Simulation summary

compound & symmetry & system & experiment & method & remark & result \\
\hline
Ca$_4$HfN$_4$ & P-1, triclinic & +2% (100) biaxial strain & - & GGA-PBEsol & - & calculated smallest valence-to-conduction band gap at the same k-point 1.321 eV \\
K$_2$NiGeO$_4$ & Pc, monoclinic & - & - & PBE+U & - & lattice parameter a 5.478 angstrom; b lattice parameter 5.497 angstrom; cell length c 10.05 angstrom; angle between the a and c axes of the conventional cell 123.0 ° \\
CsSrBr3 & Cm & - & - & GGA-PBEsol & - & average Br-site bond length (2 nearest neighbors) 2.962 angstrom \\
ordered Al$_{0.5}$In$_{0.5}$Sb & R3m, rhombohedral & - & - & DFT-LDA & - & ρ$_{calc}$ 5.220 g/cc; average nearest-neighbor distance 2.673 angstrom \\
Mn$_3$NPd & No. 115 & on the lattice of Mn3AgN & - & GGA-PBEsol & - & density of electronic states g(E) within roughly 0.4 eV on either side of the Fermi level 0.700 states/eV per atom; largest local spin magnetic moment μ$_{spin}$ 3.268 μ_B \\
AlBNSb & P3m1, trigonal & - & - & DFT-LDA & - & average volume per atom 16.2 Å^3/atom \\
BAlN2 & P-4m2 & - & - & GGA-PBE & - & average ε$_∞$ 4.812; orientationally averaged refractive index in the long-wavelength limit 2.194; extraordinary minus ordinary refractive index 0.006 \\
theta-aluminium oxide & - & uniaxial strain ∥ [001]: +2%, transverse dimensions constant & - & mBJ & - & electron band mass 0.43 mₑ \\
Al$_3$As$_2$Sb & Imm2, orthorhombic & under uniaxial strain of +2% in the [010] direction & - & HSE06@PBE & - & calculated smallest valence-to-conduction band gap at the same k-point 1.610 eV \\
TaPtSe4 & P2/m & - & - & DFT-LDA & - & density of electronic states g(E) within roughly 0.2 eV on either side of the Fermi level 0.545 states/eV per atom \\
Ca$_2$Ti$_2$MnO$_8$ & C2/m, monoclinic & -1% (001) biaxial strain & - & GGA-PBEsol & - & net magnetic moment μ 0.23 μB per atom \\
MgGeZnO$_3$ & P3m1, trigonal & - & - & GGA-PBE & - & average volume per atom 13.8 Å^3/atom \\
aluminium trichloride & C2/m & -2.25% biaxial strain in the (001) plane, other dimensions held & - & PBE+D3 & - & calculated band gap E$_g$ 5.07 eV \\
AgInSn$_2$ & P-6m2, hexagonal & - & - & MACE-MPA-0 (machine-learned potential) & - & average volume per atom 27.1 Å^3/atom \\
CuAu-I-type PtMn & - & under uniaxial strain of +1% in the [001] direction & unstrained PtMn (P4/mmm): volume 14.66 Å³/atom (diffraction) & GGA-PBEsol & doubtful: the run may have ended in a false, metastable or unconverged electronic or spin state & average volume per atom 13.9 Å^3/atom \\
Sr$_2$MgReS$_6$ & I4/m, tetragonal & - & - & r²SCAN & - & heat of formation -1.28 eV atom⁻¹ \\